triclinic GaScGeSiO7 (P1), -1% biaxial strain in the (001) plane / r2SCAN meta-GGA / computed band gap E_g 4.72 eV
monoclinic Au2P3 (C2/m), at 6 GPa / PET-OMat-S (machine-learned potential) / average volume per atom 18.2 Å3/atom; vs experimental value: Au2P3 (C2/m) at ambient pressure: volume 18.77 Å³/atom (diffraction)
tetragonal Ni2CoSi6 (I4/mmm), -0.5% biaxial strain in the (110) plane / r2SCAN meta-GGA / density of states within about 0.2 eV of the Fermi energy 0.138 states/eV per atom
trigonal ordered W0.5Mo0.5N (P-3m1), +2.4% biaxial strain in the (0001) plane / DFT (PBE) / density of states within about 0.2 eV of the Fermi energy 0.444 states/eV per atom / mean carrier speed at the Fermi energy 7.141 10⁵ m/s
trigonal SnZrO4 (P-3m1) / DFT-LDA / computed band gap E_g 2.51 eV
monoclinic Ga4In4SSe7 (Pm), -1.2% uniaxial strain along [010] / PBE+D3(BJ) / CBM effective mass 0.10 m_e
trigonal Ga3AlCu4O8 (P-3m1), +2.4% biaxial strain in the (0001) plane / PET-OMAD-S (machine-learned potential) / average volume per atom 11.1 Å3/atom
rhombohedral AlInPAs (R3m) / DFT (PBE) / computed direct gap E_g,dir 1.250 eV
orthorhombic In3Au3Sb2 (Pmm2) / PW91 / computed band gap E_g 0.00 eV
cubic perovskite ZrBaO3, -2% biaxial strain in the (111) plane / HSE06@PBE / computed band gap E_g 4.88 eV; vs experimental value: unstrained ZrBaO3 (cubic perovskite, Pm-3m): band gap 5.3 eV
cubic TiZrBa2O6 (Fm-3m) / DFT (PBEsol) / average volume per atom 13.5 Å3/atom
orthorhombic ordered Zr0.25Ti0.75Si (Pmmm) / TPSS / density of states within about 0.2 eV of the Fermi energy 0.553 states/eV per atom
trigonal HgTe (P3221) / DFT (PBEsol) / average volume per atom 29.9 Å3/atom; vs experimental value: HgTe (F-43m): volume 34.01 Å³/atom (diffraction)
orthorhombic TiSiO4 (Cmmm), -1% uniaxial strain along [001] / PBE0 / computed direct gap E_g,dir 3.357 eV
Si8C3Ge5 (Cm) / GFN1-xTB (tight binding) / average volume per atom 18.5 Å3/atom
rhombohedral Ge3Si5C5Sn3 (R3m), +4.5% biaxial strain in the (0001) plane / PET-OMat-S (machine-learned potential) / energy difference ΔE with respect to the unstrained lattice 40.17 meV per atom / average in-plane stress (tensile positive) 8.195 GPa
orthorhombic ordered PtIn1.5Al0.5 (Cmmm), -1.5% biaxial strain in the (001) plane / DFT (PBEsol) / length of lattice vector a 8.725 Å / cell parameter along the b axis 12.35 Å / unit cell dimension c 4.500 Å / mass density 10.43 g/cm3 / mean nearest-neighbour distance 2.632 Å / minimum first-shell distance around Pt 2.551 Å
ilmenite CdSnO3 (R-3), +0.8% uniaxial strain along [0001] / DFT (PBEsol) (remark: doubtful) / directionally averaged hole effective mass (harmonic mean) 2.399 m_e
tetragonal Sc2O2Te (I4/mmm), +2% uniaxial strain along [001] / DFT (PBEsol) (remark: doubtful: the gap is so narrow that the bands may be crossed or inverted) / computed direct gap E_g,dir 1.688 eV
tetragonal NaLaOS (P4/nmm) / revPBE (remark: doubtful) / directionally averaged hole effective mass (harmonic mean) 0.827 m_e
rhombohedral RuSnAs2 (R3m), at 1 GPa / TPSS / density of states within about 0.2 eV of the Fermi energy 0.605 states/eV per atom / mean carrier speed at the Fermi energy 4.702 10⁵ m/s
rock-salt LiI / DFT (PBEsol) / direction-averaged optical dielectric constant 4.345 / static refractive index n(0) averaged over directions 2.084 / extraordinary minus ordinary refractive index 0.000; vs experimental value: electronic permittivity 3.8 (tabulated), refractive index 1.955 (NaCl type, at 589 nm, 291 K)
orthorhombic Ta2CaSrO6 (Imm2) / DFT (PBEsol) / average volume per atom 12.6 Å3/atom
monoclinic ordered Ge0.125Si0.875 (Pm) / DFT (PBEsol) / speed of sound (shear waves, polycrystal) 4.650 km s⁻¹ / Debye temperature Θ_D from the average sound velocity 562.0 K